* rhombohedral AlH$_{3}$ (aluminium hydride) in R$\bar{3}$c, pressurized to 6 GPa: LDA theoretical E$_{g}$ 2.5 eV [expt.: AlH3 (R-3c) at ambient pressure: optical gap 3.72 eV (powder, UV-vis diffuse reflectance absorption edge)]
* antifluorite Li2Se in Fm-3m: HSE06@PBE theoretical E$_{g}$ 3.8 eV
* gray tin (elemental tin), -2.4% axial strain in the [110] direction: SCAN theoretical E$_{g}$ 0.0 eV [expt.: unstrained Sn (α (gray tin), Fd-3m): band gap 0.0 eV (zero-gap)]
* trigonal CaBe$_{2}$P$_{2}$ in P$\bar{3}$m1: HSEsol theoretical E$_{g}$ 1.3 eV
* SrHgO2 in R-3m, +1.5% biaxial strain in the (0001) plane, other dimensions held: LDA theoretical E$_{g}$ 2.2 eV
* fergusonite YNbO4 in C2/c: PBE theoretical E$_{g}$ 3.5 eV [expt.: optical gap 4.3 eV (luminescence excitation spectrum)]
* CsCl-type rubidium chloride, with the lattice vectors of CsCl: PBE+D3(BJ) theoretical E$_{g}$ 4.4 eV [expt.: unstrained RbCl (Fm-3m): band gap 8.3 eV]
* zinc-blende indium monophosphide: GW (G₀W₀@PBE) theoretical E$_{g}$ 1.2 eV [expt.: band gap 1.34 eV (zinc blende, 300 K)]
* antifluorite diberyllium carbide, (001)-plane biaxial strain: +1.6%: GW (G₀W₀@PBE) theoretical E$_{g}$ 1.7 eV
* delafossite silver indium oxide, pressurized to 16 GPa: HSE06@PBE theoretical E$_{g}$ 1.8 eV [expt.: AgInO2 (α, delafossite, R-3m) at ambient pressure: band gap 1.9 eV]
* vacancy-ordered double perovskite cesium hexachlorostannate(IV) in Fm$\bar{3}$m, pressurized to 3 GPa: HSE06@PBE theoretical E$_{g}$ 3.7 eV [expt.: Cs2SnCl6 (vacancy-ordered double perovskite, Fm-3m) at ambient pressure: band gap 3.9 eV]
* T2-MgAl$_{2}$C$_{2}$, (11$\bar{2}$0)-plane biaxial strain: +0.8%: HSE06 theoretical E$_{g}$ 2.5 eV
* 2H-stannic sulfide: GW (G₀W₀@PBE) theoretical E$_{g}$ 2.1 eV [expt.: band gap 2.29 eV (300 K, piezoreflectance)]
* rock-salt SrTe in Fm-3m: HSE06@PBE theoretical E$_{g}$ 2.4 eV [expt.: smallest direct gap 3.6 eV (optical spectroscopy)]
* tetragonal InScN$_{2}$ in P$\bar{4}$m2: B3LYP theoretical E$_{g}$ 2.7 eV
* Si2GeSn in P-4m2, -1% biaxial strain in the (001) plane: B3PW91 theoretical E$_{g}$ 1.2 eV